Calculated properties

BaBiO3 (P-1) by PBEsol, with faces that a learned potential relaxed and DFT didn't → formation energy of a 5 nm nanoparticle from MLIP-relaxed slabs (no DFT relaxation) -1.717 eV/atom
yavapaiite-type BaMo(PO₄)₂ by r²SCAN+U → site magnetic moment (max.) 1.10 μ_B, magnetic polarization J 0.00 T, energetic preference for ferromagnetism over the lowest-lying alternative ordering -7 meV per magnetic atom; vs expt.: ordered moment = 1.42 μB (for Mo, with a calculated covalent form factor, at 1.5 K, by neutron diffraction, on a powder)
barite (BaSO₄) by DFT-r2SCAN → theoretical Eg^dir 7.08 eV
NbSe2 (P-62c) by r²SCAN+rVV10 → volume per atom 23 Å3/atom; vs expt.: NbSe2 (P-6m2): volume = 22.24 Å³/atom (diffraction)
Mg₈Hg₂₃TcSe₃₂ (P-42m) by r²SCAN+rVV10 (remark: the magnetic order is undecided) → total magnetic moment per atom 0.0 μ_B/atom
CsNb₃O₇ (Pnma) by r²SCAN, with faces that a learned potential relaxed and DFT didn't → formation energy of a 5 nm nanoparticle from MLIP-relaxed slabs (no DFT relaxation) -2.624 eV/atom
wolframite-type NiWO₄ by r²SCAN+rVV10 → total magnetic moment per atom 0.0 μ_B/atom
CsTlW₂O₈ (P-3) by r²SCAN+U → modulus of rigidity 11 GPa, Young's modulus of elasticity 26 GPa
RbKTa₂O₆ (Fm-3m) by DFT-HSE06 → theoretical Eg^dir 3.52 eV, bandgap calculated with spin–orbit coupling (SOC) 3.38 eV
BeZn₃ (P6₃/mmc) by r²SCAN+rVV10 → ρ 6.81 g/cc, energy relative to competing phases 109 meV per atom, cohesive energy 2.13 eV/atom, DOS at the Fermi level 0.16 per eV per atom
MgNi₂VW₂O₁₂ (P2/c) by DFT-r2SCAN → modulus of rigidity 74 GPa, Young's modulus of elasticity 193 GPa
YHfAu6 (P21/m), (110) surface by DFT-r2SCAN → work function 4.8 eV
NiPtSi (Pnma), (210) surface by RPBE → DFT-RPBE adsorption energy E_ads of H -0.28 eV
Hf₂ZnGeSb₂ (P-4m2) by DFT-r2SCAN → bulk modulus B0 98 GPa
KPt₄CdB₂ (I-42m), face: (0 0 1) by DFT-r2SCAN (remark: with most of the surface rearranged) → Wulff-averaged surface energy 0.89 J m-2, relative area of the most exposed facet family in the Wulff construction 36 %, degree of flatness of the equilibrium particle shape 1.96, elongation of the equilibrium crystal habit 1, sphericity of the Wulff shape 0.88, E_f of a 5 nm nanoparticle -0.206 eV/atom
CsYTe₄(110) surface (P4/nbm) by r²SCAN+rVV10 → surface energy 0.4 J m-2
KTiIO₆ (P312) by DFT-HSE06 → theoretical bandgap energy 3.8 eV
GdGa₁₈B₅N₂₄ (P1) by DFT-r2SCAN → formation enthalpy -0.6 eV/atom
Ta9S5 (Aem2) by DFT-r2SCAN → ρ 11.89 g/cc, energy relative to competing phases 20 meV per atom, cohesive energy 6.94 eV/atom, DOS at the Fermi level 0.23 per eV per atom
LiAgZn4Al2O8 (Pc) by DFT-HSE06 → bandgap calculated with spin–orbit coupling (SOC) 2.90 eV
Ba₄HgFe₃(SO₄)₈ (P-3) by r²SCAN+U → ρ 4.18 g/cc, energy relative to competing phases 32 meV per atom
Sc2Os (I4/mmm) by r²SCAN, quasi-harmonic to first order → r2SCAN-calculated average linear thermal expansivity at room temperature 7.3 ppm/K, linear thermal expansivity α averaged from 300 K to 1000 K using the r2SCAN meta-GGA 8.0 ppm/K, r2SCAN Grüneisen parameter γ at room temperature 0.80, thermal pressure coefficient αK_T at room temperature calculated with r²SCAN 1.53 MPa/K, linear thermal expansion coefficient along the a axis at room temperature (r2SCAN) 4.4 ppm/K, coefficient of thermal expansion αb in the b direction at room temperature calculated with r2SCAN 4.4 ppm/K
Ag₂₄Cd₇O₃₂ (I23) by DFT-r2SCAN → volume per atom 13 Å3/atom
Mo₅OsSi₁₂ (C2/m), compare: mixture by RPBE → RPBE band gap 0.00 eV
MgCdBe₂Te₄ (I-42m) by DFT-r2SCAN → total magnetic moment per atom 0.0 μ_B/atom
Li2SnBr6 (P42/mnm) by DFT-r2SCAN → ρ 4.12 g/cc, cohesive energy 2.76 eV/atom
MnAl₇F₂₄ (P-1) by r²SCAN0 (remark: the magnetic order is undecided) → site magnetic moment (max.) 3.28 μ_B, magnetic polarization J 0.13 T, energetic preference for ferromagnetism over the lowest-lying alternative ordering 0.0 meV per magnetic atom
Hf4TaC5 (R-3m) by DFT-r2SCAN → ρ 13.02 g/cc, energy relative to competing phases 12 meV per atom, cohesive energy 8.17 eV/atom, DOS at the Fermi level 0.18 per eV per atom
Os₃Ir₇Al₁₁ (Cmmm) by DFT-r2SCAN → total magnetic moment per atom 0.0 μ_B/atom
TaIr2 (Cmmm) by DFT-r2SCAN → current spin polarization P (majority minus minority) 0.00 %, ωp,min over all directions 2.66 eV, largest principal value of the plasma frequency tensor 4.47 eV, bulk resistivity times mean free path, ρ0λ 17.3 10⁻¹⁶ Ω m², resistivity × electron MFP, best axis 12.0 10⁻¹⁶ Ω m², resistivity–mean free path product along the least favorable axis 29.0 10⁻¹⁶ Ω m²
Mg₁₂Sb₃AsN₄ (P4/mmm) by r²SCAN+rVV10 → ρ 4.11 g/cc, energy relative to competing phases 3 meV per atom, cohesive energy 3.44 eV/atom
CaGa₂SiAs₄ (I-42m) by DFT-r2SCAN → bulk modulus B0 59 GPa